Simulation summary

At the LDA level, ZnCdSn2O6 (R3) (+3.6% uniaxial strain along [0001], other dimensions held) shows a calculated band-gap energy of 1.2 eV.
At the PBEsol level, a sheet of Sn5S9Se shows a calculated band-gap energy of 1.1 eV.
At the r²SCAN level, SnHfSi2O8 (Imm2) (+1.6% biaxial strain in the (001) plane) shows a calculated band-gap energy of 3.6 eV.
At the PBE0 level, monoclinic O6V2Zn (C2) (+2.25% biaxial strain in the (001) plane) shows a calculated band-gap energy of 4.8 eV. Experiment gives unstrained O6V2Zn (C2/m) a band gap of 2.09 eV (powder, diffuse reflectance).
At the PBE level, Ba3ZrHf2O9 (P4/mmm) shows a calculated band-gap energy of 3.5 eV.
At the PBEsol level, PdPt3Ni4Si8 (Pm) (at 20 GPa) shows a calculated band-gap energy of 0.0 eV.
According to GW (G₀W₀@PBE), rock-salt FNa has a calculated band-gap energy of 10.9 eV. Experiment gives it a band gap of 11.0 eV.
According to HSE06@PBE, orthorhombic CdS2TeZn2 (Imm2) (on the lattice of MgZn2S2Te) has a calculated band-gap energy of 1.4 eV.
According to PBEsol, NaCl-type CsI (+3% biaxial strain in the (111) plane, other dimensions held) has a calculated band-gap energy of 3.8 eV. In experiments on unstrained CsI (Pm-3m), the band gap is 6.4 eV (host lattice of activated phosphor).
According to PBEsol, rhombohedral B13C2 (+0.75% biaxial strain in the (10-10) plane) has a calculated band-gap energy of 0.0 eV.
According to PBE, NbZrC2 (P4/nmm) has a calculated band-gap energy of 0.0 eV.
At the PBE+U level, rhombohedral FeO3Sb (R3c) (no spin) shows a calculated band-gap energy of 0.0 eV.
According to PBEsol, tetragonal Hf2O8TiZr (P-42m) (+1.5% biaxial strain in the (001) plane) has a calculated band-gap energy of 3.4 eV.
At the rSCAN level, α-NiS (+2% biaxial strain in the (0001) plane) shows a calculated band-gap energy of 0.0 eV. As measured, unstrained NiS (hexagonal NiAs-type, low-temperature phase, P63/mmc) has a band gap of 0.15 eV (single crystal, optical reflectivity).
At the PBEsol level, hexagonal AlGaO6Sc2 (P-6m2) (-2.25% uniaxial strain along [1-100]) shows a calculated band-gap energy of 3.2 eV.
According to PBEsol, Hf3Nb2 (P3m1) has a calculated band-gap energy of 0.0 eV.
According to PBEsol, cubic HfKLaO6Ti (F-43m) has a calculated band-gap energy of 2.4 eV.
According to HSE06@PBE, 4H-CSi (P63mc) (+1.5% biaxial strain in the (0001) plane) has a calculated band-gap energy of 3.1 eV. As measured, unstrained CSi (4H, P63mc) has a band gap of 3.3 eV (indirect).
At the LDA level, hexagonal MoSe4Ti (P-6m2) (-1.5% uniaxial strain along [0001]) shows a calculated band-gap energy of 0.0 eV.
At the GW (G₀W₀@PBE) level, half-Heusler TiCoSb (F-43m) (-2.4% biaxial strain in the (111) plane) shows a calculated band-gap energy of 1.4 eV.
At the PBEsol level, rhombohedral B6Ba2CoO12 (R-3) shows a calculated band-gap energy of 0.0 eV.
At the PBE level, chalcopyrite ZnGeAs2 (I-42d) (+0.5% uniaxial strain along [001]) shows a calculated band-gap energy of 0.0 eV. In experiments on unstrained ZnGeAs2 (chalcopyrite, I-42d), the band gap is 1.15 eV (300 K).
According to HSE06@PBE, cubic Hf3N4 (I-43d) has a calculated band-gap energy of 3.0 eV. In experiments on Hf3N4 (cubic (c-Hf3N4), I-43d), the band gap is 1.8 eV.
According to PW91, Mn6PtAl2 (P-62m) (at 10 GPa) (remark: doubtful) has a calculated band-gap energy of 0.0 eV.
According to r²SCAN, trigonal GaGeHSr (P3m1) has a calculated band-gap energy of 0.9 eV.
According to rSCAN, SbIn3O6 (R3) has a calculated band-gap energy of 1.6 eV.
At the LDA level, Sn4C3Ge (P3m1) (at 8 GPa) shows a calculated band-gap energy of 0.0 eV.
At the SCAN level, cubic O3PbTi (Pm-3m) shows a calculated band-gap energy of 2.0 eV.
According to GLLB-SC, tetragonal GeO4Sn (P-4m2) has a calculated band-gap energy of 2.2 eV.
At the GW (G₀W₀@PBE) level, zinc-blende AlN (-0.75% uniaxial strain along [111]) shows a calculated band-gap energy of 4.7 eV. Experiment gives unstrained AlN (zincblende, F-43m) a band gap of 5.4 eV (indirect).
At the HSE03 level, tetragonal KLaO6Ta2 (P4/mmm) shows a calculated band-gap energy of 0.0 eV.
At the HSE06@PBE level, monoclinic Cd3S2Se (Cm) shows a calculated band-gap energy of 1.8 eV.